{"formula": "tetragonal VOs₈", "sg": "I4/mmm", "xc": "r²SCAN", "average volume per atom [Å³ per atom]": 14}
{"formula": "trigonal Ce₃AcTe₂F₈", "sg": "P3m1", "xc": "r2SCAN+U", "elastic shear modulus [GPa]": 40, "Young's modulus of elasticity [GPa]": 104}
{"formula": "hexagonal Ti₃Mo₃Si₂B", "sg": "P6̄2m", "xc": "r²SCAN", "average volume per atom [Å³ per atom]": 14}
{"formula": "hexagonal ScTa₄N₅", "sg": "P6₃/mmc", "xc": "r²SCAN", "average volume per atom [Å³ per atom]": 11}
{"formula": "Rb2NaAu3As2", "sg": "P21/m", "xc": "r2SCAN+rVV10", "net magnetization [μB per atom]": 0.0}
{"formula": "BaAg2S2", "sg": "P-3m1", "xc": "r2SCAN+rVV10", "K_0 [GPa]": 59}
{"formula": "tetragonal PtS", "xc": "HSE06+D3", "average volume per atom [Å³ per atom]": 18, "expt.": "volume = 18.36 Å³/atom (diffraction)"}
{"formula": "tetragonal EuW₂Si₂C", "sg": "P4/mmm", "xc": "r²SCAN", "density ρ [g cm⁻³]": 10.15, "decomposition energy ΔE_d (compound minus competing phases) [meV/atom]": 30, "E_coh per atom [eV/atom]": 6.18, "DOS at E_F [per eV per atom]": 0.44}
{"formula": "CsLi2Br3", "sg": "Immm", "xc": "DD-r2SCANH with spin-orbit coupling", "computed bandgap [eV]": 7.2}
{"formula": "monoclinic ZrMn₃FePt₅", "sg": "Pm", "xc": "r²SCAN", "average volume per atom [Å³ per atom]": 15}
{"formula": "rhombohedral LiGeI₃", "sg": "R3m", "xc": "r2SCAN+D4", "density ρ [g cm⁻³]": 4.48, "decomposition energy ΔE_d (compound minus competing phases) [meV/atom]": 49}
{"formula": "hexagonal Rb₂NiPdF₆", "sg": "P6₃/mmc", "xc": "r2SCAN+U", "maximum local moment m_max [μ_B]": 1.71, "saturation magnetic polarisation J_s [T]": 0.00, "E(lowest non-FM order) − E(FM) [meV per magnetic atom]": -278}
{"formula": "β-GeBr₄", "xc": "r2SCAN+D4", "crystal lattice energy [kJ mol⁻¹]": 54.5}
{"formula": "tetragonal LaRu₄B₄", "sg": "P4₂/n", "xc": "PBE", "density ρ [g cm⁻³]": 8.45, "E_coh per atom [eV/atom]": 6.72, "DOS at E_F [per eV per atom]": 0.79}
{"formula": "monoclinic Cs₃Co₂O₅", "sg": "P2₁", "xc": "r2SCAN+U", "net magnetization [μB per atom]": 0.0}
{"formula": "monoclinic ScBS₃", "sg": "P2₁", "xc": "r2SCANh", "computed minimum vertical gap between the valence and conduction bands [eV]": 2.70, "density ρ [g cm⁻³]": 2.48, "decomposition energy ΔE_d (compound minus competing phases) [meV/atom]": 118}